Within DFT-LDA, HgCu2SiSe4 in I-42m (-4.5% (001) biaxial strain, out-of-plane dimension fixed) is found to have a computed minimum direct energy gap of 0.213 eV.

Within r2SCAN meta-GGA, Ga2RhRu in P4/mmm is found to have a θD from the mean sound velocity of 435.8 K.

NiAs-type AlAs ((0001)-plane biaxial strain: +1.2%) was studied in DFT (PBEsol), where its volume equals 18.3 Å3/atom. Measurements on unstrained AlAs (F-43m) find a volume of 22.67 Å³/atom (diffraction).

Within LC-ωPBE, CuSiO3 in Pmma (remark: not the ground state) is found to have a computed E_gap of 9.01 eV. Experimentally, CuSiO3 (dehydrated dioptase, R-3) has a band gap of 3.52 eV (powder, 300 K, UV-VIS reflectance).

Nb3BeTa2 in R-3m was studied in r2SCAN meta-GGA, where its ΔHf equals 0.15 eV/atom.

Within PBEsol0, Zn2CdMg2S5 in R3m is found to have a volume of 21.5 Å3/atom.

Within LDA+U, ZnCu2SiSe2Te2 in Fmm2 (-1% [001] uniaxial strain) is found to have a strain energy of 0.362 meV/atom and a uniaxial tensile stress (negative in compression) of -0.491 GPa.

Within DFT (PBEsol), HfSeH2 in R3m (remark: doubtful: the gap is so narrow that the bands may be inverted) is found to have an electron effective mass m* of 0.29 m_0.

SrLiAs in P-6m2 was studied in QSGW, where its computed minimum direct energy gap equals 2.005 eV.

Within PET-OMAD-S (machine-learned potential), MgGeBi2 in I-42d (remark: without LO-TO splitting) is found to have a maximum zone-center phonon frequency (no LO-TO splitting) of 225 cm⁻¹.

Li2Na2SSe in P4mm was studied in RS-DDH, where its computed E_gap equals 4.33 eV.

Within r2SCAN meta-GGA, ZnMgO2 in R-3m (-0.8% [0001] uniaxial strain) is found to have a lattice constant a of 3.002 Å, a cell length c of 29.12 Å, a volumetric mass density of 5.335 g/cc, a mean nearest-neighbour (NN) spacing of 2.107 Å, a shortest Mg nearest-neighbour distance of 2.091 Å and a longest center-to-vertex distance in the Mg coordination polyhedron of 2.108 Å.

TaYN2 in P63/mmc was studied in PET-OMat-S (machine-learned potential) (remark: without LO-TO splitting), where its maximum zone-center phonon frequency (no LO-TO splitting) equals 655 cm⁻¹.

HgMnSe2 in R-3m was studied in DFT-LDA, where its ΔHf equals -0.31 eV/atom.

SnSiO4 in P2221 was studied in MACE-MPA-0 (machine-learned potential), where its frequency of the lowest Γ-point optical mode (negative values denote imaginary frequencies) equals 21.63 cm⁻¹.

V2ZrTa2N5 in P3m1 was studied in r2SCAN meta-GGA, where its computed E_gap equals 0.00 eV.